| crystal | symmetry | system | method | remark | result | experiment |
|---|---|---|---|---|---|---|
| Ca₁₀CuAg | I4/mmm, tetragonal | - | HSE | - | cell volume per atom 37.3 Å³ per atom | - |
| TiRuAl2 | F-43m | - | PET-OMAD-S (machine-learned potential) | without LO-TO splitting | maximum zone-center phonon frequency (no LO-TO splitting) 356 cm^-1 | - |
| ordered Si₀.₅Ge₀.₂₅Sn₀.₂₅ | P3m1, trigonal | -3% biaxial strain in the (10-10) plane, other dimensions held | WC | - | N(E) within ~0.2 eV of EF 0.154 states/eV per atom; avg. Fermi velocity vF 4.385 10⁵ m/s | - |
| In₂GaTe₃ | P3̄m1, trigonal | +2% biaxial strain in the (0001) plane | GGA-PBEsol | doubtful | strain energy per atom 3.449 meV atom⁻¹ | - |
| HfNi6Ga | P4/mmm | - | r²SCAN | - | ΔEf -0.38 eV/atom | - |
| WCu₃ | Pm3̄m, cubic | on the lattice of WRu3 | N12 | - | N(E) within ~0.2 eV of EF 1.762 states/eV per atom; avg. Fermi velocity vF 1.922 10⁵ m/s; max. atomic spin moment ms 0.000 μ_B | - |
| BaMgO₂ | Pmma, orthorhombic | - | GGA-PBEsol | doubtful: the cell and its end members may not have kept one structure | mixing energy relative to BaO and MgO in the P63/mmc structure 489.1 meV atom⁻¹ | - |
| Pd₃Ni₃Cu₂AuIn₃ | P1̄, triclinic | - | SevenNet-0 (machine-learned potential) | doubtful: it relaxed to a cell whose proportions differ from the given one's by over 8% | transverse elastic wave velocity in the polycrystal 1.583 km s⁻¹; Debye temperature ΘD from the average sound velocity 216.2 K | - |
| Nb₃Au₂ | I4/mmm, tetragonal | -2.4% biaxial strain in the (001) plane | r²SCAN | - | cell volume per atom 17.3 Å³ per atom | unstrained Nb3Au2 (I4/mmm): volume = 17.34 Å³/atom (diffraction) |
| ordered Sn₀.₅Si₀.₅P | I4̄2d, tetragonal | on the lattice of ZnSiP2 | HSE | - | calculated energy band gap 0.00 eV | - |
| Ba₂Mn₃As₂O₂ | I4̄m2, tetragonal | - | MACE-MPA-0 (machine-learned potential) | without LO-TO splitting | maximum zone-center phonon frequency (no LO-TO splitting) 355 cm^-1 | - |
| BaSn₂F₆ | Immm, orthorhombic | - | optB88-vdW | doubtful | harmonic mean of the directional hole effective masses 2.232 m₀ | - |